Calculated properties

When a Sn-on-Si substitution (site 1 of 2) in tr6-calcium disilicide (1 out of 16) is calculated with r2SCAN+D3(BJ) (remark: doubtful), the electronic density of states near the Fermi level (within about 0.4 eV) is 0.146 states/eV per atom.

When a neutral N vacancy (next to 1 Ga and 3 In) in In2GaAlN4 in P21 (32-atom cell, from the pure elements) is calculated with DFT-PBEsol, the E_f is 1.71 eV.

When the (10-10) surface plane of Zr3CN2 in P-3m1 (5.6-Å-thick slab) is calculated with DFT-PBEsol, the electronic density of states near the Fermi level (within about 0.2 eV) is 0.510 states/eV per atom.

We ran PET-OMat-S (machine-learned potential) on a 2D sheet of InSb3Te6 in Cm (1 ML) (remark: doubtful: it includes the strain energy of another functional's geometry) and found that its heat of formation is -0.15 eV/atom.

When ordered Na0.5Li0.5Ba2.5Ca0.5N in Amm2 is calculated with PBE+D3(BJ) (remark: doubtful: it includes the strain energy of another functional's geometry), the mixing energy relative to NaLiBa6N2 and NaLiCa6N2 in the P-6m2 structure is 10.54 meV/atom.

We ran DFT-PBE on an O-on-N substitution (site 2 of 4) in ordered Ta0.5Nb0.5N in Pmm2 (1 out of 12) (remark: doubtful: it includes the strain energy of another functional's geometry) and found that its substitutional energy is -0.44 eV.

When a Pb-on-In substitution in ordered In0.5Al0.5Sb in R3m (1 out of 7) is calculated with DFT-PBE (remark: doubtful), the substitutional energy is 0.70 eV.

When RbAuCl3 in C2/m is calculated with PET-OMat-S+D3(BJ) (machine-learned potential), the average volume per atom is 29.3 A^3/atom.

When vacancy-ordered double perovskite rubidium hexachlorostannate is calculated with DFT-PBE, the heat of formation is -1.53 eV/atom. Experiment gives it a formation enthalpy of -1529 kJ/mol (powder, 298 K, solution calorimetry).

We ran DFT-PBEsol on Na6CdBr8 in Fm-3m and found that its length of lattice vector a is 11.83 Å, its calculated density is 3.573 g/cm³, its mean nearest-neighbor separation is 2.875 Å and its mean Na–neighbor distance (6 nearest neighbors) is 2.960 Å.

We ran DFT-r2SCAN on a neutral Si-on-Ni antisite in CoNi2Si6 in P-3m1 (36-atom cell, from the pure elements) (remark: doubtful: it includes the strain energy of another functional's geometry) and found that its E_f is 3.63 eV.

We ran WC on the neutral O vacancy (4-fold site) in lithium metaborate (LiBO2) in P21/c (32-atom cell, chemical potentials of the pure elements) (remark: doubtful: it includes the strain energy of another functional's geometry) and found that its E_f is 6.54 eV.